Simulation summary

Crystal	Space group	Case	Theory	Remark	Result	expt.
AgBiTe2	R-3m	started as R-3m	DFT-r2SCAN	-	a-axis length 4.408 angstrom; unit-cell edge length c 21.12 angstrom; density 8.017 g/cm³; mean NN distance 3.063 angstrom; min. NN distance for Bi 3.161 angstrom	AgBiTe2 (phase not stated): density = 8.14 g/cm³ (X-ray density)
CsScH2P2O8	P21/c	-	DFT-r2SCAN	-	a-axis length 5.375 angstrom; cell length b 9.206 angstrom; unit-cell edge length c 14.68 angstrom; density 3.392 g/cm³; mean NN distance 1.517 angstrom; angle β between the conventional lattice vectors a and c 94.22 degrees	a = 5.364, b = 9.16, c = 14.705 Å (single crystal, 295 K, single-crystal X-ray diffraction, on the paper's own axes)
TiCoCu	I4mm	at a pressure of 2.5 GPa	DFT-r2SCAN	-	a-axis length 3.053 angstrom; unit-cell edge length c 8.086 angstrom; density 7.508 g/cm³; mean NN distance 2.515 angstrom; minimum first-shell distance around Cu 2.543 angstrom; longest Cu bond length in the first coordination shell 2.699 angstrom	-
Ti2Fe3Al	P4/mmm	+1% uniaxial deformation along [001]	DFT-r2SCAN	-	a-axis length 2.908 angstrom; unit-cell edge length c 8.760 angstrom; density 6.506 g/cm³; mean NN distance 2.510 angstrom; minimum first-shell distance around Al 2.519 angstrom; longest Al bond length in the first coordination shell 2.908 angstrom	-
Li2CuPS4	I-42m	-	DFT-PBEsol	-	a-axis length 5.133 angstrom; unit-cell edge length c 11.04 angstrom; density 2.702 g/cm³; mean NN distance 2.179 angstrom	-
NaAg2AlCl6	R3	-	DFT-r2SCAN	-	a-axis length 6.663 angstrom; unit-cell edge length c 17.33 angstrom; density 3.577 g/cm³; mean NN distance 2.427 angstrom; minimum first-shell distance around Ag 2.605 angstrom; longest Ag bond length in the first coordination shell 3.002 angstrom	-
ThCuPO	P4/nmm	+2% biaxial strain in the (110) plane	DFT-r2SCAN	-	a-axis length 3.903 angstrom; unit-cell edge length c 8.472 angstrom; density 8.819 g/cm³; mean NN distance 2.408 angstrom; minimum first-shell distance around P 2.417 angstrom; longest P bond length in the first coordination shell 2.417 angstrom	unstrained ThCuPO (P4/nmm): a = 3.894 Å
Mn4GaAl3	Pmmm	spins ferromagnetic	DFT-r2SCAN	-	a-axis length 3.683 angstrom; cell length b 3.817 angstrom; unit-cell edge length c 7.645 angstrom; density 5.723 g/cm³; mean NN distance 2.650 angstrom	-
SrNiPdSi	R3m	-	DFT-r2SCAN	-	a-axis length 4.141 angstrom; unit-cell edge length c 16.03 angstrom; density 5.877 g/cm³; mean NN distance 2.591 angstrom; min. NN distance for Pd 2.454 angstrom	-
ordered Hf0.5Ti0.5WSi2	Pmmm	-	DFT-r2SCAN	-	a-axis length 3.377 angstrom; cell length b 4.518 angstrom; unit-cell edge length c 7.847 angstrom; density 9.799 g/cm³; mean NN distance 2.567 angstrom	-
C2N4O4S3	C2/c	biaxially strained by -2% in the (001) plane	HSE06+D3	-	a-axis length 14.11 angstrom; cell length b 8.284 angstrom; unit-cell edge length c 8.603 angstrom; density 2.005 g/cm³; mean NN distance 1.370 angstrom; minimum first-shell distance around N 1.218 angstrom	C2N4O4S3 (C2/c): b = 8.436 Å (single crystal, 293 K, single-crystal X-ray diffraction, on the paper's own axes)
NiTa2Se6	C2/m	at 1.5 GPa	r2SCAN+rVV10	-	a-axis length 12.30 angstrom; cell length b 3.374 angstrom; unit-cell edge length c 10.24 angstrom; density 7.851 g/cm³; mean NN distance 2.440 angstrom; minimum first-shell distance around Ni 2.304 angstrom	-
C2I4O2Pt2	C2/c	at 2 GPa	r2SCAN+D3(BJ)	-	a-axis length 10.18 angstrom; cell length b 8.523 angstrom; unit-cell edge length c 12.44 angstrom; density 6.285 g/cm³; mean NN distance 1.875 angstrom; minimum first-shell distance around I 2.620 angstrom	-
Co4P4Se3S	R3	-	DFT-HSE06	-	a-axis length 7.793 angstrom; unit-cell edge length c 9.576 angstrom; density 6.217 g/cm³; mean NN distance 2.237 angstrom; minimum first-shell distance around Se 2.264 angstrom; longest Se bond length in the first coordination shell 2.354 angstrom	-
Ga4Al2AsSb5	C2	+0.5% biaxial strain in the (001) plane	DFT-HSE06	-	a-axis length 13.63 angstrom; cell length b 6.097 angstrom; unit-cell edge length c 8.569 angstrom; density 5.005 g/cm³; mean NN distance 2.584 angstrom; minimum first-shell distance around Sb 2.638 angstrom	-
LaY5Bi6	C2/m	-	DFT-r2SCAN	-	a-axis length 7.814 angstrom; cell length b 13.53 angstrom; unit-cell edge length c 7.817 angstrom; density 7.830 g/cm³; mean NN distance 3.158 angstrom; angle β between the conventional lattice vectors a and c 109.5 degrees	-
MgCd2HgS4	I-42m	-	DFT-HSE06	-	a-axis length 5.827 angstrom; unit-cell edge length c 11.72 angstrom; density 4.824 g/cm³; mean NN distance 2.490 angstrom; minimum first-shell distance around Mg 2.450 angstrom; longest Mg bond length in the first coordination shell 2.450 angstrom	-
MgCdCu3Ga	P63mc	-	DFT-r2SCAN	-	a-axis length 5.068 angstrom; unit-cell edge length c 7.862 angstrom; density 7.540 g/cm³; mean NN distance 2.595 angstrom	-
W2B	I4/mcm	-	DFT-r2SCAN	-	a-axis length 5.559 angstrom; unit-cell edge length c 4.762 angstrom; density 17.09 g/cm³; mean NN distance 2.382 angstrom; minimum first-shell distance around B 2.381 angstrom; longest B bond length in the first coordination shell 2.382 angstrom	a = 5.56 Å (tI12), density = 17.09 g/cm³
KFeO3	R-3	-	DFT-PBEsol	-	a-axis length 5.037 angstrom; unit-cell edge length c 17.70 angstrom; density 3.663 g/cm³; mean NN distance 1.973 angstrom	-
inverse Heusler Mn2CoGe	F-43m	-	DFT-PBEsol	doubtful	a-axis length 5.648 angstrom; density 8.903 g/cm³; mean NN distance 2.445 angstrom; minimum first-shell distance around Mn 2.445 angstrom; longest Mn bond length in the first coordination shell 2.445 angstrom	a = 5.8 Å (polycrystal, powder XRD)
Au2Cu	Cmcm	-	DFT-r2SCAN	-	a-axis length 3.652 angstrom; density 16.15 g/cm³; mean NN distance 2.680 angstrom; minimum first-shell distance around Au 2.671 angstrom	-
AuAgBr5	C2/m	+0.8% biaxial strain in the (100) plane	r2SCAN+D3(BJ)	-	a-axis length 11.90 angstrom; cell length b 5.187 angstrom; unit-cell edge length c 7.843 angstrom; density 5.202 g/cm³; mean NN distance 2.488 angstrom; minimum first-shell distance around Au 2.443 angstrom	-
Fe5Sn	P-3m1	biaxially strained by -1.5% in the (0001) plane	DFT-PBEsol	-	a-axis length 4.024 angstrom; unit-cell edge length c 5.214 angstrom; density 9.039 g/cm³; mean NN distance 2.424 angstrom; minimum first-shell distance around Fe 2.375 angstrom; longest Fe bond length in the first coordination shell 2.907 angstrom	-